First-principles data

According to HSE06+D3(BJ), CdHg3O4 [No. 6] ((010) biaxial strain, ε = +2%) has a volume of 15.5 Å³ per atom.
According to GGA-PBEsol, Sr2PdSn3 [No. 8] has a density of states within about 0.2 eV of the Fermi level of 0.387 states/eV per atom, a shear modulus (Hill average) of 27.46 GPa, a Young's modulus (Hill average) of 70.21 GPa, a Drude plasma energy (mean over directions) of 2.666 eV, a resistivity times mean free path, ρλ (mean over directions) of 36.96 10⁻¹⁶ Ω m² and a Poisson's ratio (Hill average) of 0.278.
According to PET-OMAD-S (machine-learned potential), Ga3AlN2P2 [No. 35] has a volume of 15.2 Å³ per atom.
According to GGA-PBEsol, PbWF6 [No. 149] has a bulk modulus of 25 GPa.
According to MS-PBEl, Heusler FeCo2Ge (uniaxial strain ∥ [110]: +2.4%) has a net magnetic moment of 1.50 μB per atom. In the lab, unstrained FeCo2Ge (Fm-3m) shows a saturation moment per atom of 1.427 μB (polycrystal, 1.8 K, VSM).
According to r²SCAN, Bi2O2Te [No. 139] has a density of 9.409 g/cm³, a mean distance to the nearest neighbour of 2.564 Å, a lattice constant a of 3.993 Å, a lattice constant c of 12.79 Å and a mean distance from the Bi site to its 4 nearest neighbours of 2.345 Å. Experiment gives Bi2O2Te (I4/mmm) a = 3.98, c = 12.7 Å (tetragonal layered).
According to SG4, GaAl4N2P3 [I-4m2] (+1.6% biaxial strain in the (001) plane, other dimensions held) has a lowest optical phonon at the zone centre (negative if imaginary) of 90.23 cm⁻¹.
According to LDA, HgGaTeI [P3m1] has a computed band gap of 0.71 eV.
According to MS1, Ge2SnTe2S2 [No. 8] has a formation energy of -0.11 eV per atom.
According to TASK, HfO2 [P42/nmc] has a computed band gap of 6.05 eV. In experiments on HfO2 (phase not stated), the band gap is 5.5 eV (approximate).
At the rVV10 level, L12 TiPd3 ((001) biaxial strain, ε = +1%) shows a volume of 15.6 Å³ per atom. Experiment gives unstrained TiPd3 (Pm-3m) a volume of 13.94 Å³/atom (diffraction).
At the r2SCAN+rVV10 level, Zr3Sn [P63/mmc] shows a density of states within about 0.2 eV of the Fermi level of 0.784 states/eV per atom.
At the r²SCAN level, MgGeO3 [No. 155] shows an elastic constant C33 of 390.5 GPa, an elastic constant C44 of 110.5 GPa, a Poisson's ratio (Hill average) of 0.261, a longitudinal speed of sound in a polycrystal of 8.355 km/s, a transverse speed of sound in a polycrystal of 4.755 km/s and an elastic Debye temperature of 740.3 K. When MgGeO3 (ilmenite structure, R-3) is measured, the longitudinal speed of sound is 7.97 km/s (polycrystal) and the transverse speed of sound is 4.21 km/s (polycrystal).
According to GGA-PBEsol, TaTi2Ru3 [P4/mmm] has a volume of 14.6 Å³ per atom.
According to rVV10, 3R-TaSe2 has a volume of 22.9 Å³ per atom. Measurements on TaSe2 (P63/mmc) find a volume of 21.67 Å³/atom (diffraction).
According to LDA, Cu2ZnCdV2O8 [No. 12] has a volume of 11.2 Å³ per atom.
According to PET-OMAD-S (machine-learned potential), CdSnBiSb [I212121] has a volume of 35.6 Å³ per atom.
At the SevenNet-0+D3(BJ) (machine-learned potential) level, pyrophyllite dehydroxylate (Al2Si4O11) ((001) biaxial strain, ε = +1.5%) (remark: without LO-TO splitting) shows a highest zone-center phonon frequency of 1070 cm⁻¹.
According to vdW-DF-C09, Cs6Au4BrCl [No. 139] has a formation energy of -0.98 eV per atom.
According to M06-SX, BaCuSi2 [No. 166] has a computed band gap of 0.00 eV.
According to LDA, Mg2CoAg [No. 123] has a lowest optical phonon at the zone centre (negative if imaginary) of 123.9 cm⁻¹.
At the vdW-DF-cx level, Ta2PtAl3 [P3m1] shows a density of states within about 0.2 eV of the Fermi level of 0.721 states/eV per atom.
According to MACE-MPA-0 (machine-learned potential), MgTiIrAl [No. 216] ((001) biaxial strain, ε = +0.8%) has a volume of 15.4 Å³ per atom.
At the LDA level, NaAlTe2 [No. 5] shows a mean electron effective mass of 0.77 electron masses.
At the HSE level, RbLi2Sb [No. 225] shows a volume of 25.2 Å³ per atom.
According to HSE, NbZrCGe [P-6m2] (remark: without LO-TO splitting) has a highest zone-center phonon frequency of 597 cm⁻¹.
According to GGA-PBEsol, Ti4WIn3 [P4/mmm] (remark: without LO-TO splitting) has a highest zone-center phonon frequency of 293 cm⁻¹.
At the r²SCAN level, Sc2O2ClBr [No. 99] shows a computed band gap of 4.00 eV.
At the r²SCAN level, Ti8Mo2NiPt [No. 139] shows a density of states within about 0.4 eV of the Fermi level of 1.258 states/eV per atom and a highest zone-centre vibration of the computed cell of 286.3 cm⁻¹.
At the r²SCAN level, α-SnS [Pnma] (+1% uniaxial strain along [001]) shows a longest distance from S to its first shell of neighbours of 2.638 Å and a mean transverse strain of -0.312 %.
According to r²SCAN, CaZnSn [No. 194] (constrained to the BaZnSn lattice) has a density of states within about 0.2 eV of the Fermi level of 0.293 states/eV per atom, a Drude plasma energy (mean over directions) of 1.828 eV, a Drude plasma energy (in the basal plane) of 2.057 eV, a Drude plasma energy (along c) of 1.250 eV, a resistivity times mean free path, ρλ (mean over directions) of 64.18 10⁻¹⁶ Ω m² and a resistivity times mean free path, ρλ (in the basal plane) of 55.86 10⁻¹⁶ Ω m².
According to HSEsol, V2CO [No. 160] has a computed band gap of 0.00 eV.